Calculated properties

HISS+SOC gives TiPtGe (space group P21/m) (on the lattice of VPtGe) a calculated band gap of 0.00 eV.
HSE gives rhombohedral Li₃TaS₃Te (space group R3m, rhombohedral) a formation energy of -1.17 eV/atom.
r²SCAN gives SnCd6S3Se4 (space group R3m) a density of 6.376 g/cm³, a mean distance to the nearest neighbour of 2.796 Å, a lattice constant a of 3.989 Å, a lattice constant c of 68.32 Å and a mean distance from the Sn site to its 6 nearest neighbours of 2.906 Å.
GGA-PBEsol predicts that cubic V₂WFe (space group Fm-3m, cubic) has a density of states within about 0.2 eV of the Fermi level of 0.610 states/eV per atom, a shear modulus (Hill average) of 120.1 GPa, a Young's modulus (Hill average) of 311.6 GPa, an elastic constant C11 of 470.7 GPa, an elastic constant C12 of 149.1 GPa and an elastic constant C44 of 98.61 GPa.
HSE predicts that BaMgCu2P2 (space group P-3m1) (remark: doubtful: it includes the strain energy of another functional's geometry) has a formation energy of -0.70 eV/atom.
HSE predicts that orthorhombic SnBrI (space group Pnma, orthorhombic) (on the lattice of SnClI) has a calculated band gap of 2.69 eV.
DD-RSH-CAM predicts that SrMnWO6 (space group P312) has a largest spin moment on one atom of 3.263 μB.
GGA-PBEsol predicts that tetragonal Ag₂ZnSiO₄ (space group I-4, tetragonal) (remark: doubtful: the gap is so narrow that the bands may be inverted) has a hole mass (harmonic mean over directions) of 2.079 m_e.
PET-OMat-S (machine-learned potential) gives hexagonal LaNiBi (space group P6₃/mmc, hexagonal) a bulk modulus of 71 GPa.
GGA-PBEsol predicts that Ba5Bi4 (space group Cmce) has a calculated band gap of 0.00 eV.
r²SCAN gives rhombohedral BaNi₃ (space group R-3m, rhombohedral) (+1.5% biaxial strain in the (0001) plane) a volume of 19.7 Å³/atom.
r²SCAN predicts that trigonal InGaAlN₃ (space group P3m1, trigonal) (remark: without LO-TO splitting) has a highest zone-center phonon of 764 cm-1.
MACE-MPA-0 (machine-learned potential) gives orthorhombic GeTe (germanium monotelluride) (space group Pmma, orthorhombic) (remark: doubtful: it includes the strain energy of another functional's geometry) a formation energy of -0.06 eV/atom. In experiments on GeTe (R3m), the formation enthalpy is -33.5 kJ/mol.
GGA-PBEsol predicts that Hf2Mo3Fe (space group R-3m) (on the lattice of Hf2Mn3Fe) has a density of states within about 0.2 eV of the Fermi level of 0.787 states/eV per atom.
MN12-SX predicts that Ca2Sc2O5 (space group P4/mmm) has a calculated smallest direct gap of 3.634 eV.
r²SCAN gives trigonal Ag₇In₂ (space group P-3m1, trigonal) a density of 9.916 g/cm³, a mean distance to the nearest neighbour of 2.848 Å, a lattice constant a of 4.711 Å, a lattice constant c of 8.578 Å and a mean distance from the In site to its 8 nearest neighbours of 2.879 Å.
GGA-PBEsol gives Sc3Au2Ag (space group P4/mmm) an elastic constant C33 of 143.6 GPa, an elastic constant C44 of 54.17 GPa, a Poisson's ratio (Hill average) of 0.329, a longitudinal speed of sound in a polycrystal of 4.196 km/s, a transverse speed of sound in a polycrystal of 2.117 km/s and an elastic Debye temperature of 264.6 K.
GGA-PBEsol gives tetragonal HfWO₄ (space group P4/nmm, tetragonal) (-1% biaxial strain in the (001) plane) a calculated band gap of 0.00 eV.
r²SCAN+rVV10 gives monoclinic In₂AlP₃ (space group C2/m, monoclinic) (+2.25% biaxial strain in the (001) plane) a reflectance at 589 nm of 51.19 %, a refractive index at 589 nm of 3.941, an extinction coefficient at 589 nm of 2.808, a refractive index at 193 nm of 1.069 and an extinction coefficient at 193 nm of 2.478.
HISS gives rhombohedral CrBiTe₂ (space group R-3m, rhombohedral) a largest spin moment on one atom of 3.405 μB.
WC predicts that rhombohedral Ga₃Al₂N₄P (space group R3m, rhombohedral) has a density of states within about 0.2 eV of the Fermi level of 0.061 states/eV per atom.
GGA-PBEsol predicts that stannite CZSiS (remark: doubtful: it relaxed to a cell whose proportions differ from the given one's by over 8%) has a volume of 17.6 Å³/atom. In experiments on Cu2ZnSiS4 (Pmn21), the volume is 18.26 Å³/atom (296 K, diffraction).
DFT-LDA gives NaBH4 (space group Cmcm) a calculated band gap of 6.23 eV.
r²SCAN predicts that CsIrF6 (space group R-3m) (+1.5% uniaxial strain along [0001]) has a magnetic moment of 0.25 μB/atom.